According to DFT-PBEsol, the (111) face of Co3Au (Pm-3m) (film thickness 8.4 Å) has a largest spin moment on one atom of 1.790 μB.

At the DFT-PBE level, cubic perovskite potassium nickel trifluoride shows a largest spin moment on one atom of 1.540 μB. When it is measured, the ordered moment is 2.2 μB (perovskite, for Ni).

At the DFT-PBE level, a neutral In vacancy (site 4 of 4) in In4GaP5 (Cm) (30-atom cell) shows a largest spin moment on one atom of 0.120 μB.

According to DFT (r2SCAN), the (100) surface of MnSeO3 (Pnma) (9.0 Å film) (remark: not the ground state) has a largest spin moment on one atom of 4.577 μB.

According to DFT (r2SCAN), the (110) face of CoCuAl2 (P4/mmm) (film thickness 6.1 Å) (remark: doubtful) has a largest spin moment on one atom of 1.185 μB.

At the DFT-PBE level, the (110) face of K2MgMnF6 (C2/m) (film thickness 12.4 Å) shows a largest spin moment on one atom of 4.138 μB.

At the DFT-PBEsol level, Li6VBr2Cl6 (Fm-3m) shows a largest spin moment on one atom of 2.486 μB.

According to DFT (r2SCAN), the (001) face of LiCu2F5 (Cmcm) (film thickness 4.9 Å) has a largest spin moment on one atom of 0.738 μB.

At the DFT-PBE level, a neutral As vacancy in AlAs (Pa-3) (32-atom cell) shows a largest spin moment on one atom of 0.044 μB.

According to DFT-PBEsol, the (010) face of cesium chromium trichloride (C2/m) (film thickness 10.7 Å) (remark: not the ground state) has a largest spin moment on one atom of 3.400 μB.

According to DFT-PBEsol, Ti(Ga) (site 3 of 3) in GaAlAs2 (P3m1) (1 out of 9) has a largest spin moment on one atom of 0.611 μB.

According to RPBE, V(Ta)^{0} in Li2TaNbO6 (R3) (simulation box of 40 atoms) has a largest spin moment on one atom of 0.960 μB.

At the WC level, Li2CrF6 (P42/mnm) shows a largest spin moment on one atom of 1.846 μB.

According to hybrid DFT (HSE06), Cr3Te4 (C2/m) has a largest spin moment on one atom of 3.537 μB. Experiment gives Cr3Te4 (C2/m) an ordered moment of 2.68 μB (monoclinic, single crystal, for Cr, 3 K, field-dependent magnetization M(H)).

At the DFT-PBE level, Al substituting for W in WSiO4 (I-4m2) (1 in 4) (remark: doubtful) shows a largest spin moment on one atom of 0.291 μB.

According to PBE0, a vanadium substitutional on Sn in TiSnS4 (P3m1) (1 out of 4) has a largest spin moment on one atom of 1.230 μB.